lanthanum bromide (LaBr3), slab model of the (0001) surface, thickness ≈ 11 Å, Cl substituted for the outermost Br | TASK | ionization potential 6.5 eV
PdSn6Bi2 in P31m | r2SCAN-L | density of states N(E) averaged over approximately E_F ± 0.4 eV 0.446 states/eV per atom
Mo3MnGa2C2 in P3m1, (11-20) surface, 7.5 Å film | DFT-HSE06 | net magnetization 0.4 μB per atom
Cr4Fe in C2/m, #12, (001) slab, 9.5 Å thick layer | DFT-PBEsol | ⟨d_NN⟩ 2.275 Å | vertical distance between the film's topmost and bottommost nuclei 8.589 Å | shortest nearest-neighbor distance 2.125 Å
HfSnS4 in C2/m, #12, Ti substitutional on Sn, 1 of 6 replaced | rVV10 | energy of substitution -2.9 eV
Sc4SnN2S in P-6m2, #187, neutral N antisite on the S site, 32-atom cell, chemical potentials of the pure elements | DFT (LDA) (remark: doubtful: it includes the strain energy of another functional's geometry) | ΔE_f 1.7 eV
InAlS2 in C2, #5, (100) slab, 15.0 Å thick layer | DFT-HSE06 | ionization potential 4.9 eV
Sr3CaHf4O12 in Pm, #6, Ta substitutional on Hf (site 1 of 2), 1 of 8 replaced | DFT-PBEsol (remark: doubtful) | net spin magnetic moment per cell 0.185 μ_B | maximum site-projected spin moment 0.051 μ_B
Nb6PtGa in I4/mmm | PET-MAD-S 1.6 (machine-learned potential) | Voigt–Reuss–Hill shear modulus 50.54 GPa | polycrystalline Young's modulus (Hill) 137.9 GPa | single-crystal elastic constant C11 277.2 GPa | single-crystal elastic constant C12 185.3 GPa | single-crystal elastic constant C13 87.04 GPa | single-crystal elastic constant C33 265.7 GPa
IrCoNi2Al4 in R-3m, #166, Ru substitutional on Ir, 1 of 4 replaced | r2SCAN+rVV10 | density of states N(E) averaged over approximately E_F ± 0.4 eV 0.313 states/eV per atom | electron spin polarization in an energy window around E_F -9.69 % | net spin magnetic moment per cell 8.044 μ_B | maximum site-projected spin moment 1.263 μ_B
Ti2V2CN3 in R-3m, (11-20) surface, 4.4 Å film | DFT-HSE06 | calculated energy band gap 0.0 eV
TiNb7 in I4/mmm, #139, (100) slab, 11.5 Å thick layer | r2SCAN+SOC (remark: doubtful: it includes the strain energy of another functional's geometry) | specific surface energy 2.2 J/m2
Sc5SnBi4 in I4/m, #87, Ag substitutional on Bi, 1 of 12 replaced | DFT-r2SCAN | unit-cell parameter a 9.457 Å | c lattice constant 5.979 Å | average bond length at the dopant site (6 nearest neighbors) 3.093 Å | atomic volume change ΔΩ/Ω_0 -0.432 %
chrome carbide (Cr3C2) in Cmcm, #63, (110) slab, 5.3 Å thick layer | DFT-PBEsol | E_vac − E_F 4.4 eV
BaHBr2 in P2/m, #10, neutral O at an interstitial site, 32-site supercell | sX-LDA | calculated largest energy gap near the Fermi level 5.210 eV | calculated electronic gap between occupied and empty levels 5.210 eV
chromium(III) selenide (Cr2Se3) in P-31c, #163, Ni substitutional on Cr (site 2 of 3), 1 of 16 replaced | SOGGA11 (remark: doubtful: the average over energy may be far from the value at the Fermi level itself, and can even change the other way) | electron spin polarization in an energy window around E_F 68.68 %
Ag2SiSe3 in Cmc2_1, #36, (100) slab, 18.0 Å thick layer | SevenNet-l3i5 (machine-learned potential) | specific surface energy 0.1 J/m2
WMoPtAl9 in P312, #149, neutral W antisite on the Al site (site 2 of 4), 36-site supercell | DFT-r2SCAN | average nearest-neighbor outward relaxation at the defect site -0.007 Å | maximum host-atom displacement 0.043 Å
Nb8RuAl3C4 in Imm2, #44 | TASK | density of states N(E) averaged over approximately E_F ± 0.4 eV 0.361 states/eV per atom
PbFCl-type lanthanum fluorosulfide, Br substitutional on F, 6.25% Br doping | DFT-HSE06 | unit-cell parameter a 4.061 Å | c lattice constant 7.092 Å | average bond length at the dopant site (12 nearest neighbors) 3.052 Å | atomic volume change ΔΩ/Ω_0 2.612 %
WRu12 in Im-3, #204, (001) slab, 3.6 Å thick layer | HISS (remark: doubtful: it includes the strain energy of another functional's geometry) | specific surface energy 3.0 J/m2
CaTiO3 in Imma, neutral Ti vacancy, 40-atom cell | LDA+U (remark: doubtful: the moment doesn't fit the electron count, so bands are partly filled on this k-mesh) | net spin magnetic moment per cell 3.828 μ_B | maximum site-projected spin moment 0.575 μ_B
Hf3Cu4Ge2 in P-62m | rSCAN (remark: doubtful: it includes the strain energy of another functional's geometry) | ΔH_f -0.5 eV/atom
BaAgSb in P63/mmc, Cd substituting for Ag, 1 in 8 | DFT-PBEsol | energy of substitution 0.5 eV
Pb6SnPTe6 in P1, #1, two dopants in close proximity | r2SCAN+rVV10 (remark: doubtful: it includes the strain energy of another functional's geometry) | E(pair) − E(isolated defects) 0.151 eV
CsAgCl2, slab model of the (001) surface, thickness ≈ 11 Å, Au substituted for the outermost Ag | HSE06@PBE | calculated lowest direct bandgap 2.761 eV
Ni2Si in P-62m | r2SCAN+rVV10 | density of states N(E) averaged over approximately E_F ± 0.2 eV 0.337 states/eV per atom
In3PAs2 in Pm, #6 | r2SCAN0 | calculated largest energy gap near the Fermi level 1.651 eV | calculated electronic gap between occupied and empty levels 1.651 eV [experiment: In3PAs2 (alloy, F-43m): band gap = 0.7 eV (0 K, transmission edge and photoluminescence)]
InAt3 in C2/m, Hg substituting for In, 1 in 8 | r2SCAN+D3(BJ)-ATM+SOC (remark: doubtful: it includes the strain energy of another functional's geometry) | energy of substitution 1.1 eV
Mn3CuSn2S8 in R3m, #160, neutral Cu antisite on the S site (4-fold site), 28-atom cell, chemical potentials of the pure elements | MACE-MPA-0 (machine-learned potential) (remark: doubtful: it relaxed to a cell whose proportions differ from the given one's by over 8%) | ΔE_f 2.5 eV
VCl2I in Cmcm, #63 | optPBE-vdW | density of states N(E) averaged over approximately E_F ± 0.4 eV 0.615 states/eV per atom | electron spin polarization in an energy window around E_F 93.32 % | maximum site-projected spin moment 1.903 μ_B
PdCu5Ag3 in Imm2 | MACE-MPA-0 (machine-learned potential) | ΔH_f 0.0 eV/atom